Calculated properties

GGA-PBEsol predicts that rock-salt AlAs [Fm-3m] has a N(E) within ~0.2 eV of EF of 0.395 states/eV per atom and a mean magnitude of the group velocity on the Fermi surface of 7.580 10⁵ m/s.
Measurements on unstrained InGaO3 (β-Ga2O3 type, C2/m) find a band gap of 3.3 eV (approximate). HSE06@PBE gives InGaO₃ [No. 148] (+2.4% equibiaxial strain in (0001), other strain components zero) a calculated lowest direct band-gap energy E_dir of 3.036 eV.
PW91 gives La₂TiScO₆ [No. 123] a N(E) within ~0.2 eV of EF of 0.439 states/eV per atom.
In the lab, TaSiAs (P4/nmm) shows a volume of 16.03 Å³/atom (diffraction). BLYP gives TaSiAs [No. 129] a cell volume per atom of 17.3 Å^3/atom.
r²SCAN gives molybdenum monophosphide (MoP) [No. 109] (constrained to the TaP lattice) a N(E) within ~0.2 eV of EF of 0.607 states/eV per atom and a mean magnitude of the group velocity on the Fermi surface of 3.999 10⁵ m/s.
r²SCAN gives ErS [Fm-3m] (+2.4% uniaxial strain along [001]) (remark: not the ground state; doubtful: the cells may be in different spin or electronic states, so their differences needn't come from the stated change) a total magnetic moment per atom of 1.21 μ_B/atom.
rSCAN predicts that Ta₃VN₄O₄ [No. 8] (constrained to the Ta₃NbN₄O₄ lattice) (remark: doubtful) has a CBM effective mass of 2.15 m0.
PET-MAD-S 1.6 (machine-learned potential) gives bismuth monotelluride (BiTe) [No. 166] (+0.75% equibiaxial strain in (0001)) (remark: doubtful: it relaxed to a cell whose proportions differ from the given one's by over 8%) an E_strained − E_unstrained of 0.362 meV atom⁻¹ and an average in-plane normal stress (+ tensile, − compressive) of 0.230 GPa.
SevenNet-0 (machine-learned potential) predicts that SrCaTiO₄ [No. 107] (-3% equibiaxial strain in (001)) has a cell volume per atom of 12.8 Å^3/atom.
GGA-PBEsol predicts that ScAl₃C₃ [No. 194] has a lowest optical-branch frequency at the BZ center (negative for an imaginary mode) of 69.83 cm-1.
GGA-PBEsol predicts that ZrVO₄ [No. 26] has an E_f of -2.80 eV atom⁻¹.
GGA-PBE gives MnP-type iron(III) phosphide (-0.5% equibiaxial strain in (001)) a total magnetic moment per atom of 0.00 μ_B/atom.
rVV10 gives zirconium(IV) telluride (ZrTe₂) [No. 194] a cell volume per atom of 31.8 Å^3/atom.
GGA-PBE predicts that lithium metathiogermanate (Li₂GeS₃) [No. 9] has a cell volume per atom of 20.8 Å^3/atom.
GGA-PBEsol gives ZrTaGe₂ [No. 25] (-0.8% [010] uniaxial strain) a N(E) within ~0.2 eV of EF of 0.500 states/eV per atom, an E_strained − E_unstrained of 0.667 meV atom⁻¹ and a uniaxial stress (+ tensile, − compressive) of -1.612 GPa.
In experiments on unstrained AgBr (Fm-3m), the electron mass is 0.282 mₑ (a polaron mass, not the bare band mass, by cyclotron resonance). GGA-PBE gives B3 silver monobromide (+1.5% equibiaxial strain in (001)) a CBM effective mass of 0.21 m0.
GGA-PBEsol gives Pd3Ni5 [Pm] (-2.4% biaxial strain in the (001) plane) a N(E) within ~0.2 eV of EF of 1.842 states/eV per atom, a DOS spin polarization near EF of -76.52 %, a maximum spin magnetic moment on a single atom of 0.782 Bohr magnetons, an E_strained − E_unstrained of 16.46 meV atom⁻¹ and an average in-plane normal stress (+ tensile, − compressive) of -9.958 GPa.
GGA-PBE gives Ti2Ag [I4/mmm] (+2% biaxial strain in the (001) plane, other dimensions held) a N(E) within ~0.2 eV of EF of 0.657 states/eV per atom and a mean magnitude of the group velocity on the Fermi surface of 3.464 10⁵ m/s.
GGA-PBEsol predicts that MnFeNi₆ [No. 123] (+1% equibiaxial strain in (001)) has a cell volume per atom of 10.8 Å^3/atom.
rSCAN predicts that antiperovskite Ca3SnO [Pm-3m] (remark: doubtful: it includes the strain energy of another functional's geometry) has an E_f of -1.82 eV atom⁻¹.
GGA-PBE predicts that B2 PdIn (at p = 5 GPa) has a cell volume per atom of 17.4 Å^3/atom.
GFN1-xTB (tight binding) predicts that ordered Sn₀.₅Ge₀.₅ [No. 51] (-1.6% [100] uniaxial strain) has a cell volume per atom of 28.2 Å^3/atom.
In the lab, Sr2CaMoO6 (P21/c) at ambient pressure shows a volume of 13.79 Å³/atom (diffraction). GGA-PBEsol predicts that Sr₂CaMoO₆ [No. 225] (at p = 2 GPa) has a cell volume per atom of 13.6 Å^3/atom.
PET-OMat-S (machine-learned potential) predicts that Sr₂AgAuSb₂ [No. 187] has a cell volume per atom of 29.1 Å^3/atom.
GGA-PBEsol gives CuZnO₂ [No. 8] (at p = 12 GPa) a cell volume per atom of 10.7 Å^3/atom.
GGA-PBE predicts that ordered Ge₀.₁₂₅Si₀.₈₇₅ [No. 6] has a G_VRH of 60.02 GPa and a Hill-averaged Young's modulus of 145.8 GPa.
GGA-PBE gives AgReO4 [I41/a] a CBM effective mass of 0.99 m0.
GGA-PBE gives RbLuO2 [R-3m] a lowest optical-branch frequency at the BZ center (negative for an imaginary mode) of 65.18 cm-1.
As measured, CuGaO2 (R-3m) has a volume of 11.32 Å³/atom (diffraction). PBE+D3 predicts that 2H delafossite copper(I) gallium oxide has a cell volume per atom of 11.2 Å^3/atom.
r²SCAN predicts that HCrO2 [Pmn21] (remark: not the ground state) has a total magnetic moment per atom of 0.75 μ_B/atom.
Experimentally, unstrained MnPS3 (C2/m) has an ordered moment of 4.43 μB (for Mn, by neutron diffraction). DFT-LDA predicts that manganese thiophosphate (MnPS₃) [No. 12] (+1.6% equibiaxial strain in (001)) has a maximum spin magnetic moment on a single atom of 4.197 Bohr magnetons.
GGA-PBE predicts that ordered Zn₀.₅Cd₀.₅O [No. 123] (remark: doubtful: it includes the strain energy of another functional's geometry) has an E_f of -1.03 eV atom⁻¹.